DFT results

trigonal HgZnO$_{2}$ (space group P3m1) | PBE0 | calculated lowest direct bandgap 0.642 eV
hexagonal Ta$_{6}$AlSiC$_{4}$ (space group P-6m2) | PET-OMAD-S (machine-learned potential) | frequency of the lowest Γ-point optical mode (negative values denote imaginary frequencies) 52.51 1/cm
ZnPdO2 (space group Pmna), +2% biaxial strain in the (010) plane, other dimensions held | DFT (PBE) | average electron effective mass 0.50 m0
cubic Li$_{2}$AuGe (space group F-43m) | PET-MAD-S 1.6 (machine-learned potential) (remark: without LO-TO splitting) | highest Γ-point phonon frequency 379 1/cm
rhombohedral PrTiO$_{3}$ (space group R-3c), (0001) in-plane biaxial strain of -1% | PET-OMat-S (machine-learned potential) | mean atomic volume 12.3 Å³ per atom
PtO$_{2}$, 2D sheet | DFT (PBEsol) | CBM depth below vacuum 5.23 eV
orthorhombic Cd$_{4}$SeTe$_{3}$ (space group Pmm2) | DFT (r2SCAN) | average electron effective mass 0.09 m0
rhombohedral CsTe$_{2}$O$_{6}$ (space group R-3m), (11-20) in-plane biaxial strain of -1% | DFT (PBEsol) (remark: doubtful: the cells may differ in a second way, such as a distortion that only some of them made, so their differences needn't come from the stated change) | a 7.312 Å | lattice parameter c 18.14 Å | density 5.681 g/cc | average distance from each atom to its closest neighbor 2.106 Å | shortest O–X distance (X in the first shell) 1.960 Å | d$_{max}$ from O to its first coordination shell 1.990 Å; vs experiment: unstrained CsTe2O6 (R-3m): a = 7.279, c = 18.3 Å (298 K, diffraction)
orthorhombic Cs$_{2}$Ni$_{3}$P$_{2}$I$_{2}$ (space group Fmm2) | DFT (PBEsol) | average electron effective mass 0.77 m0
Zr2GeSiO8 (space group P3m1) | DFT (PBEsol) | mean atomic volume 23.7 Å³ per atom
GeSSe (space group C2/m) | DFT (LDA) (remark: doubtful: it includes the strain energy of another functional's geometry) | enthalpy of formation -0.23 eV per atom
tetragonal SbTe$_{4}$ (space group P4/mcc) | DFT (PBEsol) | mean atomic volume 31.1 Å³ per atom
monoclinic NaAgIn$_{2}$S$_{4}$ (space group C2/m) | MS2 (remark: doubtful: it includes the strain energy of another functional's geometry) | enthalpy of formation -0.65 eV per atom
NbW (space group Cmmm), +1.5% uniaxial strain along [010] | DFT (PBE) | density of states within about 0.2 eV of the Fermi energy 0.659 states/eV per atom | ⟨v$_{F}$⟩ 7.192 10⁵ m/s | elastic strain energy 1.746 meV atom⁻¹ | uniaxial stress σ (positive in tension) 2.239 GPa
rhombohedral Ti$_{2}$CSi (space group R-3m) | DFT (PBE) | density of states within about 0.2 eV of the Fermi energy 0.463 states/eV per atom | ⟨v$_{F}$⟩ 4.105 10⁵ m/s
Pb2Zn2STe3 (space group Pm) | PW91 | calculated energy gap 0.38 eV
SnGe (space group P63mc) | DFT (PBE) | energy relative to the P2/c phase -115.6 meV atom⁻¹
orthorhombic HgZn$_{3}$S$_{2}$Se$_{2}$ (space group Amm2), (010) in-plane biaxial strain of +2% | MACE-MPA-0+D3(BJ) (machine-learned potential) | elastic strain energy 6.060 meV atom⁻¹ | ⟨σ$_{∥}$⟩ (tension positive) 2.119 GPa
rhombohedral Li$_{2}$NbBiO$_{6}$ (space group R3) | MACE-MPA-0 (machine-learned potential) | compression modulus 75 GPa
calcite-type InBO3 (space group R-3c) | DFT (PBE) | static ε$_{r}$ 10.2
cubic CsTlCl$_{3}$ (space group Fm-3m), (001) in-plane biaxial strain of -2% | DFT (PBE) | calculated lowest direct bandgap 1.437 eV
GaBAs2 (space group P-4m2), on the lattice of GaBP2 | DFT (PBEsol) | density of states within about 0.2 eV of the Fermi energy 0.013 states/eV per atom | polycrystalline shear modulus in the Voigt-Reuss-Hill approximation 69.62 GPa | E$_{VRH}$ 183.9 GPa | elastic stiffness constant C$_{11}$ 280.8 GPa | elastic stiffness constant C$_{12}$ 86.83 GPa | elastic stiffness constant C$_{13}$ 134.3 GPa
trigonal MgZnO$_{2}$ (space group P3m1), uniaxially strained by +3% along [0001] | DFT (PBEsol) | elastic strain energy 3.882 meV atom⁻¹ | uniaxial stress σ (positive in tension) 3.834 GPa
P5Cl2 (space group R-3m) | PBE+D3(BJ) | density of states within about 0.2 eV of the Fermi energy 0.359 states/eV per atom